DFT results

Q: What does r2SCAN+D3(BJ) give for a neutral vacant Br site (site 6 of 6) in Br6CsLi2Y (P1) (30-atom cell, from the pure elements) (remark: doubtful: it includes the strain energy of another functional's geometry)?
A: The formation enthalpy is 4.55 eV.

Task: estimate the HSE06 result for Pd4Ag3 (I4/mmm).
Answer: DOS within ~0.2 eV of EF 0.380 states/eV per atom

Measurements on Sb2SrZn (Pnma) find a volume of 28.08 Å³/atom (diffraction).
Task: estimate the PBEsol result for Sb2SrZn (I4/mmm).
Answer: cell volume per atom 26.7 A^3/atom

Task: estimate the HSE06 result for Ga incorporated on the In sublattice in In2PPt8 (Cmmm) (1 in 6).
Answer: DOS within ~0.4 eV of EF 0.367 states/eV per atom

Task: estimate the r²SCAN result for F incorporated on the O sublattice in OSc3Zn (P6_3/m) (1 in 6).
Answer: a 6.182 angstrom, cell length c 5.078 angstrom, average distance from the impurity site to the 6 nearest atoms 2.315 angstrom and ΔV_atom/V_atom 0.489 %

Q: What does HSE06 give for Zn incorporated on the Ge sublattice (next to 1 Ge, 2 Ir and 1 Rh) in Ca2Ge4IrRh (Amm2) (1 in 16) (remark: doubtful: it includes the strain energy of another functional's geometry)?
A: The energy of substitution is 0.12 eV.

Q: What does HSEsol give for Bi incorporated on the Nb sublattice (site 1 of 2) in GeNb2O6 (Cc) (25% Bi)?
A: The theoretical widest DOS gap near the Fermi level EF is 1.394 eV and the theoretical HOMO-LUMO gap is 1.394 eV.

Task: estimate the r2SCAN+D4+SOC result for the (001) surface of AuCsTe (Pmma) (21.8 Å film) (remark: doubtful: it includes the strain energy of another functional's geometry).
Answer: surface energy per unit area 0.14 J m⁻²

Q: What does r²SCAN give for Al2Cu12LiMg (Imm2)?
A: The DOS within ~0.4 eV of EF is 0.262 states/eV per atom and the mixing enthalpy with respect to P-6m2 MgCu6Al and P-6m2 LiCu6Al is 0.450 meV per atom.

Task: estimate the LDA result for a neutral native Sn interstitial in Ge4Si7Sn (P3m1) (36-atom cell, from the pure elements) (remark: doubtful: it includes the strain energy of another functional's geometry).
Answer: formation enthalpy 2.52 eV

Q: What does HSE06 give for the (100) surface of Ge2LaMgRh (I-4m2) (12.5 Å film)?
A: The DOS within ~0.2 eV of EF is 0.393 states/eV per atom.

Task: estimate the PET-OMAD-S (machine-learned potential) result for a neutral vacant B site in AsB2Nb5 (Fmmm) (32-atom cell, from the pure elements).
Answer: formation enthalpy 2.95 eV

Task: estimate the r2SCANh result for As substituting for P (site 1 of 4) in Al5P4Sb (R3m) (1 in 12).
Answer: theoretical widest DOS gap near the Fermi level EF 0.727 eV and theoretical HOMO-LUMO gap 0.727 eV

Q: What does r2SCAN+SOC give for PtS4Se2Ta2 (C2/m)?
A: The DOS within ~0.2 eV of EF is 0.154 states/eV per atom.

Q: What does r²SCAN give for a neutral vacant Sn site in Au2In6Sn (P-3m1) (36-atom cell)?
A: The mean radial displacement of the defect's first coordination shell (positive outward) is -0.323 angstrom and the largest host-atom relaxation distance is 0.416 angstrom.

Q: What does HSEsol give for a neutral Al antisite on the Ir site in Al2Cu2IrNiTi2 (P-4m2) (32-atom cell)?
A: The DOS within ~0.4 eV of EF is 0.303 states/eV per atom.

Q: What does rVV10 give for a 2D sheet of Mo3S5Te (Cm) (2 layers) (remark: doubtful)?
A: The ionisation energy is 4.59 eV.

Task: estimate the rev-vdW-DF2 result for Si incorporated on the Ga sublattice in BiGa2Sr5 (Fmmm) (1 in 8).
Answer: DOS within ~0.4 eV of EF 0.790 states/eV per atom

Q: What does HISS give for the (110) surface of K3NbSe2Te2 (Fmm2) (8.1 Å film)?
A: The theoretical energy band gap is 2.57 eV.

Task: estimate the HSE06 result for the (110) surface of CaY2Se4 (Imma) (8.7 Å film).
Answer: surface energy per unit area 0.40 J m⁻²

Task: estimate the TM result for the (010) surface of YRh2Bi2 (Pmmn) (7.1 Å film) (remark: doubtful: it includes the strain energy of another functional's geometry).
Answer: surface energy per unit area 1.05 J m⁻²

Q: What does LDA give for Ag3Mg4Rh (P4/mmm)?
A: The DOS within ~0.4 eV of EF is 0.291 states/eV per atom.

Task: estimate the r²SCAN result for the (110) surface of Ga5Ti4V (P4/mmm) (7.7 Å film) (remark: doubtful: the cells may be in different spin or electronic states, so their differences needn't come from the stated change).
Answer: surface energy per unit area 1.59 J m⁻²

Q: What does r2SCAN+D4 give for a 2D sheet of AgBrCl (P2_1/m) (1 layer)?
A: The DOS within ~0.2 eV of EF is 1.023 states/eV per atom.

Q: What does r2SCAN+SOC give for the (010) surface of Au3Mg2Y3Zn (Amm2) (13.0 Å film)?
A: The work function φ is 3.38 eV.

Task: estimate the PBEsol result for a neutral Mg antisite on the Co site in CoMg2Zn3 (R-3m) (24-atom cell).
Answer: DOS within ~0.4 eV of EF 0.422 states/eV per atom, spin polarization near EF -3.25 %, total spin magnetic moment of the cell 0.409 μB and maximum local spin moment 0.136 μB

Task: estimate the PET-MAD-S 1.6+D3(BJ) (machine-learned potential) result for AuBiSe3Sr (P2_1/m).
Answer: B0 44 GPa

Task: estimate the PBEsol result for Cl6KRb2Ti (R-3).
Answer: C11 29.08 GPa, C12 16.30 GPa, C13 11.83 GPa, C33 23.48 GPa, C44 3.30 GPa and highest zone-center phonon frequency of the computed cell 298.4 cm^-1

Task: estimate the PBEsol result for Cu3SbSe3Te (Cm).
Answer: calculated density 6.006 g cm⁻³, mean nearest-neighbour (NN) spacing 2.427 angstrom, a 8.104 angstrom, unit cell dimension b 8.113 angstrom, cell length c 6.980 angstrom and β angle of the conventional unit cell 125.4 °

Q: What does r²SCAN give for the (100) surface of Fe5Pd2Pt5 (C2/m) (6.0 Å film)?
A: The magnetic moment per atom is 1.55 μB/atom.

Task: estimate the revTPSS result for a neutral vacant Mg site (next to 8 Au and 6 Mg) in Au6GaMg5 (C2/m) (24-atom cell, from the pure elements) (remark: doubtful: it includes the strain energy of another functional's geometry).
Answer: formation enthalpy 1.82 eV

Task: estimate the TM result for Cu (Fm-3m).
Answer: DOS within ~0.4 eV of EF 0.298 states/eV per atom